First-principles data

PET-OMAD-S (machine-learned potential) run on InGa4P3As2 (Cm) finished: elastic Debye temperature = 329.1 K
DFT-PBEsol run on CoWP (Pnma) finished: density of states within about 0.4 eV of the Fermi level = 0.617 states/eV per atom
MACE-MPA-0+D3(BJ) (machine-learned potential) run on Ga2TeSe (P3m1) (remark: without LO-TO splitting) finished: highest zone-center phonon frequency = 265 cm⁻¹
revPBE run on MgNiH3 (Pm-3m) finished: volume = 8 Å³ per atom
DFT-PBEsol run on (010)-oriented β-Li5AlO4 surface, 9.6 Å film finished: surface energy = 1.0 J/m²
rev-vdW-DF2 run on Ge7Si5 (P3m1), boron atom occupying a silicon lattice site (BSi) (site 4 of 5), 1 in 15 (remark: doubtful: it includes the strain energy of another functional's geometry) finished: substitution energy = 0.8 eV
DFT (r2SCAN) run on perovskite BaZrS3 (Pnma), neutral Zr vacancy, 40-atom cell finished: mean outward shift of the defect site's first shell of neighbours = -0.268 Å, largest shift of a host atom = 1.881 Å
MACE-MPA-0 (machine-learned potential) run on Ni6As2P (P-6) finished: volume = 12 Å³ per atom
WC run on AuCd (R-3m), neutral cadmium-site vacancy (VCd), 32-atom cell finished: density of states within about 0.4 eV of the Fermi level = 0.288 states/eV per atom
LAK run on HfZr3Si4S4 (I4mm), chlorine atom occupying a sulfur lattice site (ClS) (next to 5 Zr), 1 in 8 (remark: doubtful: it includes the strain energy of another functional's geometry) finished: substitution energy = 0.7 eV
SevenNet-l3i5 (machine-learned potential) run on CGeSi14 (P-42m), phosphorus atom occupying a silicon lattice site (PSi) (site 4 of 5), 1 in 28 finished: substitution energy = 0.0 eV
PBE+D3(BJ) run on tetragonal SnO, neutral tin self-interstitial (Sn_{i}), 32-atom cell, O-rich finished: formation energy = 6.5 eV
DFT-PBE run on Cs2SnBr2I4 (I4/mmm) (remark: doubtful) finished: hole mass (harmonic mean over directions) = 0.919 m_e
PET-MAD-S 1.6 (machine-learned potential) run on WGeSi (I4mm) finished: elastic constant C44 = 152.2 GPa
DFT-PBEsol run on Pb3As2O8 (C2) finished: formation energy = -1.4 eV per atom [lab value: Pb3As2O8 (P21/c): formation enthalpy = -1780.2 kJ/mol (298 K)]
DFT-PBEsol run on (100)-oriented Ta2Ga3 surface (P4/m), 22.1 Å film finished: density of states within about 0.2 eV of the Fermi level = 0.494 states/eV per atom
PET-OMat-S (machine-learned potential) run on hexagonal La2O3, neutral lanthanum-site vacancy (VLa), under +1.5% of biaxial strain in the (0001) plane, 30-atom cell, La-rich finished: formation energy = 11.8 eV
DFT-PBEsol run on In4GaAs2Sb3 (R3m), (11-20) surface, 4.4 Å film finished: mean distance to the nearest neighbour = 2.640 Å, distance between the film's outermost nuclei = 3.149 Å, shortest distance between two atoms = 2.591 Å
DFT-PBE run on IrCoNiAl3 (P4mm), neutral nickel-site vacancy (VNi), 24-atom cell, from the pure elements (remark: doubtful: it includes the strain energy of another functional's geometry) finished: formation energy = 1.1 eV
DFT-PBE run on YSc2N3 (P-3m1) (remark: doubtful) finished: shear modulus (Hill average) = 135.6 GPa, Young's modulus (Hill average) = 325.4 GPa, elastic constant C11 = 361.7 GPa, elastic constant C12 = 93.11 GPa, elastic constant C13 = 84.85 GPa, elastic constant C33 = 379.3 GPa
DFT (r2SCAN) run on (11-20)-oriented TiNbN2 surface (P-6m2), 7.3 Å film finished: density of states within about 0.2 eV of the Fermi level = 0.457 states/eV per atom
rSCAN run on WMoS2Te2 (P-6m2) (remark: doubtful: it includes the strain energy of another functional's geometry) finished: formation energy = -0.5 eV per atom
RPBE run on SiC (I-4m2), under +1% of biaxial strain in the (001) plane finished: theoretical widest gap near the Fermi level = 1.187 eV, theoretical gap between filled and empty levels = 1.187 eV [lab value: unstrained SiC (hexagonal, P63mc): band gap = 3.0 eV (293 K)]
DFT-PBEsol run on diamond cubic Si (Fd-3m), (110) surface, 5.8 Å film, hydrogen-capped finished: electron affinity = 3.4 eV
DFT (LDA) run on (110)-oriented zinc blende AlP surface (F-43m), 3.9 Å film finished: ionization potential = 6.0 eV
HSE06@PBE run on BiSb3Se6 (Cm), isolated sheet, 2 layers finished: electron affinity = 4.8 eV
DFT-PBE run on MoAl12 (Im-3) finished: density of states within about 0.4 eV of the Fermi level = 0.327 states/eV per atom
DFT-PBE run on LiBaF3 (Pm-3m), neutral F interstitial, 40-atom cell finished: net spin moment of the cell = 1 μB, largest spin moment on one atom = 0.376 μB
hybrid DFT (HSE06) run on (100)-oriented InGaAlSb3 surface (Imm2), 6.7 Å film finished: theoretical smallest direct gap = 1.018 eV
DFT-PBEsol run on NaPt2Se3 (P63mc), arsenic atom occupying a selenium lattice site (AsSe) (site 2 of 2), 1 in 12 (remark: doubtful) finished: net spin moment of the cell = 0.332 μB, largest spin moment on one atom = 0.051 μB
optB88-vdW run on collapsed tetragonal CaFe2As2 (I4/mmm), (100) surface, 7.9 Å film (remark: doubtful) finished: work function = 4.3 eV [lab value: CaFe2As2 (122-type iron arsenide, I4/mmm): work function = 2.7 eV ((001) face, photoemission spectroscopy)]
DFT-PBEsol run on (11-20)-oriented HfNbCN surface (P3m1), 4.6 Å film finished: surface energy = 3.3 J/m²